Simulation summary

- MgYPd5AsP [#99]: MACE-MPA-0 (machine-learned potential) cell volume per atom 17 Å3/atom
- C18H12N4 [#2], under biaxial strain of +3% in the (001) plane: HSE06+D3 lattice parameter a 6.607 Å, unit-cell edge length b 7.715 Å, lattice constant c 7.939 Å, D_calc 1.244 g/cc, ⟨d_NN⟩ 1.140 Å, shortest H nearest-neighbour distance 1.082 Å; vs observed: C18H12N4 (P-1): a = 6.389, b = 7.608, c = 8.311 Å (single crystal, 295 K, single-crystal X-ray diffraction, on the paper's own axes)
- 1T-Nb2CS2: LDA density of electronic states g(E) within roughly 0.2 eV on either side of the Fermi level 0.296 states/eV per atom
- Nb5Mo4 [#164]: HISS cell volume per atom 17 Å3/atom
- SrGaP2O8 [#12]: LDA density of electronic states g(E) within roughly 0.4 eV on either side of the Fermi level 0.634 states/eV per atom
- MnFe3PtNi [#25], pressurized to 7.5 GPa: SOGGA (remark: doubtful) calculated band-gap energy 0.0 eV
- ordered Pd4Te0.5Se0.5 [#5], under biaxial strain of +1% in the (001) plane: PET-MAD-S 1.6 (machine-learned potential) cell volume per atom 16 Å3/atom
- ordered Na0.5K0.5InO [#8]: MACE-MPA-0 (machine-learned potential) modulus of rigidity (Hill average) 14.20 GPa, E_VRH 35.33 GPa, Poisson's ratio (Hill) 0.244, polycrystalline P-wave velocity 3.242 km s⁻¹, polycrystalline shear wave velocity 1.886 km s⁻¹, Debye temperature from elastic constants 220.9 K
- RbF [R3m]: HSE06 calculated smallest direct gap 7.427 eV; vs observed: RbF (Fm-3m): band gap 10.0 eV (approximate value)
- Fe2S3N [#12], C2/m atomic arrangement with 50% mixed pairs: r²SCAN cell volume per atom 12 Å3/atom
- K3ClBr2 [#164]: HSE06 calculated band-gap energy 5.6 eV
- Sc2SbSe [#59]: r²SCAN density of electronic states g(E) within roughly 0.2 eV on either side of the Fermi level 0.436 states/eV per atom, modulus of rigidity (Hill average) 48.11 GPa, E_VRH 118.9 GPa, Poisson's ratio (Hill) 0.236, polycrystalline P-wave velocity 5.194 km s⁻¹, polycrystalline shear wave velocity 3.054 km s⁻¹
- Li2HgSiS2Se2 [#40]: PBEsol+D3 electron band mass 0.17 m_0
- Pt2AgCu3Al2 [#160]: optB88-vdW density of electronic states g(E) within roughly 0.2 eV on either side of the Fermi level 0.285 states/eV per atom
- Zn2Ge3 [C2/m], on the lattice of Mg2Ge3: TM calculated band-gap energy 0.0 eV
- CsGdS2 [#194]: HSE06 calculated band-gap energy 2.9 eV